crystal & symmetry & theory & result & observed \\
\hline
tetragonal AuCl$_3$Cs perovskite & I4/mmm & DFT-HSE06 & calculated least direct gap 1.02 eV & - \\
Cd$_3$Ga$_2$O$_{12}$Ti$_3$ & P1 & r2SCANh & calculated least direct gap 3.98 eV; calculated band gap with spin-orbit coupling 3.96 eV; density 6.34 g/cm³; energy above competing phases 80 meV/atom & - \\
Ge$_2$PbSnTe$_4$ & R3m & DFT-HSE06 & calculated least direct gap 0.95 eV & - \\
CdTiO3 & Pna21 & HSEsol & calculated least direct gap 3.94 eV; calculated band gap with spin-orbit coupling 3.93 eV; density 6.48 g/cm³; energy above competing phases 29 meV/atom & CdTiO3 (orthorhombic, Pnma): density = 6.5 g/cm³ (298 K); CdTiO3 (Pnma): band gap = 2.8 eV (powder, diffuse reflectance) \\
O$_3$Rb$_2$Sn$_2$ & Pnma & DFT-r2SCAN & calculated least direct gap 2.89 eV & - \\
Hg$_3$O$_{12}$SrTi$_4$ & Im$\bar{3}$ & HSEsol & calculated least direct gap 3.02 eV; density 8.03 g/cm³; energy above competing phases 42 meV/atom & - \\
As$_2$Be$_2$Zn & P$\bar{4}$2$_1$m & r2SCANh & calculated least direct gap 1.40 eV; density 4.93 g/cm³; energy above competing phases 5 meV/atom & - \\
HgMgTe$_2$ & R3m & DFT-HSE06 & calculated least direct gap 1.03 eV & - \\
Ge4Se3 & P-31m & DFT-HSE06 & calculated least direct gap 0.88 eV; density 4.55 g/cm³; energy above competing phases 33 meV/atom & - \\
In$_5$Li$_5$Ni$_3$O$_{15}$Zn$_2$ & Imm2 & DFT-HSE06 & calculated least direct gap 3.37 eV & - \\
ClInS$_4$Sb$_2$ & C2/m & DFT-HSE06 & calculated least direct gap 2.25 eV; calculated band gap with spin-orbit coupling 2.14 eV & band gap = 1.8 eV (UV-vis diffuse reflectance) \\
F$_2$OSe & Pca2$_1$ & DFT-HSE06 & calculated least direct gap 5.54 eV; calculated band gap with spin-orbit coupling 5.53 eV & - \\